When a sheet of MoAsI (space group R3m) (1-layer) is calculated with PBE+D3(BJ), the enthalpy of formation is 0.12 eV atom⁻¹.

When the Rh-Pd compound RhPd$_{2}$ (space group P$\bar{3}$m1) is calculated with LDA, the computed electronic band gap is 0.00 eV.

We ran r2SCAN+rVV10 on a (110)-oriented surface of CuAu-type NaBi (7.2 Å thin film) and found that its vacuum work function is 3.88 eV.

When a (11$\bar{2}$0)-oriented surface of ordered W$_{0.5}$Mo$_{0.5}$Sb (space group P$\bar{6}$m2) (5.4 Å thin film) is calculated with PBE, the γ$_{surf}$ is 0.65 J/m2.

When a neutral Si vacancy in SiGeO4 (space group P-4m2) (24-atom cell, from the pure elements) is calculated with LDA (remark: doubtful: it includes the strain energy of another functional's geometry), the E$_{f}$ is 14.91 eV.

When a $\mathrm{Hg_{Al}}$ center (next to 1 As and 3 P) in ordered AlP$_{0.5}$As$_{0.5}$ (space group R3m) (biaxially strained by +4.5% in the (0001) plane ({111} in cubic notation), substituted fraction 1/14) is calculated with BLYP (remark: doubtful: it includes the strain energy of another functional's geometry), the energy of substitution is 2.01 eV.

We ran PBE+D3 on a (11$\bar{2}$0)-oriented surface of ordered Cd$_{0.5}$Hg$_{0.5}$S$_{0.5}$Se$_{0.5}$ (space group R3m) (6.4 Å thin film) and found that its computed electronic band gap is 1.32 eV.

We ran PBE on a neutral $\mathrm{Al_{Ga}}$ center in CuAu-ordered Ga$_{0.5}$Al$_{0.5}$As (space group P$\bar{4}$m2) (32 atoms/cell) and found that its computed largest energy gap near the Fermi level is 0.943 eV and its computed highest occupied to lowest unoccupied eigenvalue gap is 0.943 eV.

We ran HSE06@PBE on the (10-10) surface of LuF3 (space group P-3m1) (9.9 Å film) and found that its electron affinity is 1.70 eV.

Measurements on bulk AlCu (C2/m) find a band gap of 0 eV (metallic, no gap). When the (11-20) surface of AlCu (space group R-3m) (4.2 Å film) is calculated with LDA, the computed electronic band gap is 0.00 eV.

When a neutral $\mathrm{V_{Mo}}$ center (site 4 of 4) in ordered MoSe$_{0.75}$Te$_{1.25}$ (space group Cm) (24 atoms/cell) is calculated with rVV10, the mean outward relaxation of the nearest neighbours around the defect is 0.059 angstrom and the largest displacement of a host atom is 0.460 angstrom.

Experimentally, In2O3 (Ia-3) has an ionisation energy of 8.15 eV. We ran rVV10 on a (0001)-oriented surface of corundum-type indium oxide (space group R$\bar{3}$c) (4.9 Å thin film) and found that its ionization potential is 5.69 eV.

When a (100)-oriented surface of Zn$_{3}$SSe$_{2}$ (space group Cmc2$_{1}$) (5.9 Å thin film) is calculated with PBEsol, the ionization potential is 6.09 eV.

We ran PBEsol on a (001)-oriented surface of platinum palladium telluride PtPdTe$_{4}$ (space group P2$_{1}$/c) (9.9 Å thin film) and found that its vacuum work function is 4.53 eV.

When a $\mathrm{Ag_{Ni}}$ center in Fe-Co-Ni compound Fe$_{2}$CoNi$_{2}$ (space group I4/mmm) (1/10 substitution) is calculated with PET-OMat-S (machine-learned potential), the energy of substitution is 1.07 eV.

When a neutral Ca vacancy in CaIn2 (space group P63/mmc) (36-atom cell) is calculated with PBEsol, the D(E) averaged from about 0.4 eV below to about 0.4 eV above E$_{F}$ is 0.221 states/eV per atom.

When a sheet of InSbSeTe$_{2}$ (space group R3m) (1-layer) is calculated with revPBE+D3 (remark: doubtful: it includes the strain energy of another functional's geometry), the enthalpy of formation is -0.22 eV atom⁻¹.

When the (10-10) surface of RhPt (space group R-3m) (3.9 Å film) is calculated with PBEsol, the D(E) averaged from about 0.2 eV below to about 0.2 eV above E$_{F}$ is 1.930 states/eV per atom.

When the titanium niobium nitride Ti$_{5}$NbN$_{6}$ (space group P$\bar{3}$m1) is calculated with PBEsol, the enthalpy of formation is -1.84 eV atom⁻¹.

Experiment gives undoped ZrO2 (P21/c) a band gap of 5.5 eV. When a $\mathrm{Nb_{Zr}}$ center in monoclinic zirconia (Nb doping level: 25%) is calculated with B3LYP, the computed largest energy gap near the Fermi level is 3.001 eV, the computed highest occupied to lowest unoccupied eigenvalue gap is 1.856 eV, the total spin magnetic moment of the cell is 1 Bohr magnetons and the maximum local spin moment is 0.806 Bohr magnetons.

In the lab, In (tetragonal, In type, I4/mmm) shows a work function of 4.08 eV. When a (001)-oriented surface of bcc indium (5.6 Å thin film) is calculated with r2SCAN (remark: doubtful), the vacuum work function is 4.19 eV.

We ran PBEsol on a (001)-oriented surface of Ni-Sn compound Ni$_{3}$Sn$_{4}$ (space group C2/m) (5.0 Å thin film) and found that its γ$_{surf}$ is 1.02 J/m2.

When Zr$_{3}$CN$_{2}$ (space group I4/mmm) is calculated with PBEsol, the D(E) averaged from about 0.2 eV below to about 0.2 eV above E$_{F}$ is 0.260 states/eV per atom.

We ran r2SCAN on Pt$_{3}$Se$_{4}$S$_{2}$ (space group R3) (remark: doubtful) and found that its D(E) averaged from about 0.4 eV below to about 0.4 eV above E$_{F}$ is 0.154 states/eV per atom.